First-principles data

crystal	space group	system	expt.	theory	remark	result
barium silicide Ba2Si	Pnma, orthorhombic	-	-	r2SCAN+rVV10	-	net magnetization 0.0 Bohr magnetons per atom
cesium iron oxide Cs3FeO4	I222, orthorhombic	-	-	r2SCAN+U	the magnetic order is undecided	largest atomic magnetic moment 2.31 μ_B; μ0M 0.00 T; energy of the lowest non-ferromagnetic order relative to the ferromagnetic state -2 meV per magnetic atom
YTe	P63/mmc	-	YTe (Fm-3m): volume 28.30 Å³/atom (diffraction)	DFT (PBE)	-	V/N 29 Å³/atom
Mn2GeO5	C2/c	-	-	r2SCAN+U+rVV10	-	largest atomic magnetic moment 3.24 μ_B; μ0M 0.00 T; energy of the lowest non-ferromagnetic order relative to the ferromagnetic state -21 meV per magnetic atom
BaSrRu2O6	I4/mmm	-	-	DFT (r2SCAN)	-	V/N 13 Å³/atom
strontium lutetium tantalum oxide Sr2LuTaO6	P21/m, monoclinic	-	-	DFT (r2SCAN)	-	V/N 14 Å³/atom
magnesium chromium hafnium nitride MgCr3HfN5	P21/m, monoclinic	-	-	DFT (r2SCAN)	-	largest atomic magnetic moment 2.37 μ_B; μ0M 0.00 T; energy of the lowest non-ferromagnetic order relative to the ferromagnetic state -201 meV per magnetic atom
enargite-type Cu3PSe4	-	-	-	r2SCAN+rVV10	-	theoretical density 5.55 g/cm3; formation energy ΔEcp relative to the most competing phases -33 meV atom⁻¹; E_coh 3.54 eV/atom
LuBr3	R-3	-	-	HSE06+D3	-	calculated band gap Eg 5.1 eV
sodium copper chloride NaCuCl2	R-3m, rhombohedral	-	-	DFT (PBE)	-	shear modulus μ 3.4 GPa; elastic modulus 9 GPa
Ba1 Nb1 O6 Sr1 Y1	F-43m, cubic	-	-	DFT (r2SCAN)	-	net magnetization 0.0 Bohr magnetons per atom
PmMgAg2 intermetallic	R-3m, rhombohedral	-	-	DFT (r2SCAN)	-	heat of formation -0.3 eV/atom
zinc fluoride ZnF2	P3221, trigonal	-	ZnF2 (P42/mnm): band gap 7.0 eV; ZnF2 (tetragonal, P42/mnm): density 4.95 g/cm³	PBE0	-	calculated smallest valence-to-conduction band separation at the same k-point 7.26 eV; theoretical density 2.89 g/cm3; formation energy ΔEcp relative to the most competing phases 103 meV atom⁻¹
zinc chromium oxide ZnCr2O4	Fd-3m, cubic	-	formation enthalpy -1548.1 kJ/mol (298 K)	DFT (PBE)	-	heat of formation -1.9 eV/atom
SrAlPbH	P3m1	-	-	hybrid DFT (HSE06)	-	calculated band gap Eg 0.8 eV
Cl2 Cs2 I4 Ti1	I4/mmm, tetragonal	-	-	hybrid DFT (HSE06)	-	calculated smallest valence-to-conduction band separation at the same k-point 1.74 eV
SrLuCuSe3	Cmcm	-	-	r2SCAN+rVV10	-	calculated band gap Eg 1.3 eV
Cl2 N2 Ti1 Zr1	P21/m, monoclinic	-	-	r2SCAN+rVV10	-	heat of formation -2.0 eV/atom
Ba1 O8 S2 Sn1	I-4, tetragonal	-	-	DFT (PBE)	-	net magnetization 0.0 Bohr magnetons per atom
Br1 H3 O1	R3m, rhombohedral	-	-	DFT (PBE)	-	calculated band gap Eg 4.7 eV
F1 Mn1 O1	P41212, tetragonal	element: Mn	-	PBEsol+U+V	-	average U value from linear response theory 7.50 eV; linear-response inter-site V averaged over the ligands 1.29 eV; d-projected weight at the valence-band maximum (VBM) within PBEsol+U+V 8 %
PbHfO3	Pnma	-	PbHfO3 (perovskite, Pbam): band gap 3.4 eV (optical measurement)	hybrid DFT (HSE06)	-	calculated band gap Eg 3.0 eV
AcMgTl	P63mc	-	-	DFT (PBE)	-	V/N 32 Å³/atom
lithium magnesium aluminum hydride LiMgAlH6	P-31c, trigonal	-	LiMgAlH6 (P321): formation enthalpy -186.4 kJ/mol	DFT (r2SCAN)	-	heat of formation -0.2 eV/atom
strontium chromium ruthenium oxide Sr2CrRuO6	Pmma, orthorhombic	-	-	r2SCAN+U	-	largest atomic magnetic moment 2.25 μ_B; μ0M 0.00 T; energy of the lowest non-ferromagnetic order relative to the ferromagnetic state -204 meV per magnetic atom
NaLiZn2N2	P-4m2	-	-	DFT (r2SCAN)	-	theoretical density 4.79 g/cm3; formation energy ΔEcp relative to the most competing phases 167 meV atom⁻¹; E_coh 2.61 eV/atom
mercury sulfide Hg2S	Pnma, orthorhombic	-	-	hybrid DFT (HSE06)	-	calculated band gap Eg 1.0 eV
lutetium gold sulfide LuAuS2	R-3m, rhombohedral	-	-	an optimally tuned hybrid (PBE-based)	-	tuned percentage of short-range HF exchange 35.6 %; spread Ω of the Wannier function used in the optimal tuning 1.15 Å²
calcium lutetium oxide Ca2Lu2O5	Cmcm, orthorhombic	-	-	DFT (r2SCAN)	-	net magnetization 0.0 Bohr magnetons per atom
yttrium silver tin selenide YAgSn2Se4	C2/m, monoclinic	-	-	HSEsol	-	V/N 26 Å³/atom
potassium niobium tungsten oxide K2NbWO6	Fm-3m, cubic	-	-	DFT (PBE)	-	theoretical density 5.89 g/cm3; formation energy ΔEcp relative to the most competing phases 19 meV atom⁻¹; E_coh 5.92 eV/atom; electronic density of states at the Fermi level N(EF) 0.17 per eV per atom
LaYNb2O8	C2	-	-	DFT (r2SCAN)	-	V/N 13 Å³/atom